HSE gives CdAg₂GeS₄ [Pc, monoclinic] a computed least direct gap of 2.04 eV and a computed band gap with spin-orbit coupling of 2.03 eV. In the lab, CdAg2GeS4 (Pna21) shows a band gap of 2.32 eV (UV/vis/NIR diffuse reflectance).
r²SCAN gives a (101̄1)-oriented surface of LiSrP (lithium strontium phosphide) [P6₃/mmc, hexagonal] (remark: may be polar) a surface energy of 1.04 J/m².
a learned potential, on slabs that it relaxed and DFT didn't predicts that Cs₂MnSe₂ (cesium manganese selenide) [P4₂/m, tetragonal] has a mean surface energy of the equilibrium shape, from slabs that a learned potential relaxed and DFT didn't of 0.09 J/m², a share of the equilibrium shape on its main form of face, from slabs that a learned potential relaxed and DFT didn't of 76 %, a flatness of the equilibrium shape, from slabs that a learned potential relaxed and DFT didn't of 1, an elongation of the equilibrium shape, from slabs that a learned potential relaxed and DFT didn't of 5.77 and a sphericity of the equilibrium shape, from slabs that a learned potential relaxed and DFT didn't of 0.66.
r2SCAN+rVV10 predicts that the (001) surface of Ba4Sb2Te [Pnma] has an ionization energy of 2.12 eV.
RPBE predicts that the (001) surface of TiTa6WP8 [Cmm2] has an adsorption energy of N by RPBE of -1.12 eV.
HSE gives InSb₃O₆ [P1̄, triclinic] a volume of 20.1 Å³ per atom.
HSE06+D3 gives InCdHgLiS₄ [P2/m, monoclinic] a computed least direct gap of 2.09 eV, a computed band gap with spin-orbit coupling of 2.08 eV, a density of 5.18 g/cm³ and an energy above competing phases of 79 meV/atom.
r²SCAN predicts that Lu₂Hf₃N₆ (lutetium hafnium nitride) [C2/m, monoclinic] has a density of 11.02 g/cm³, an energy above competing phases of 22 meV/atom and a cohesive energy of 7.06 eV/atom.
r²SCAN gives a (011̄1)-oriented Zr₂SrCN₂ surface [P3̄m1, trigonal] a work function of 1.66 eV.
r²SCAN predicts that the La-Mn-Ni compound LaMn₂Ni₃ [Cmmm, orthorhombic] has a density of 7.50 g/cm³, an energy above competing phases of 67 meV/atom, a cohesive energy of 4.27 eV/atom and a states at Fermi level of 0.60 per eV per atom.
r²SCAN gives BiRhWO₆ (bismuth rhodium tungsten oxide) [P3, trigonal] an electronic permittivity by r2SCAN of 7.17.
r²SCAN gives CaY₃Si₄ (calcium yttrium silicide) [Pmmn, orthorhombic] a mean surface energy of the equilibrium shape of 0.84 J/m², a share of the equilibrium shape on its main form of face of 45 %, a flatness of the equilibrium shape of 1.66, an elongation of the equilibrium shape of 1.23, a sphericity of the equilibrium shape of 0.82 and a formation energy of a 5 nm particle of -0.656 eV per atom.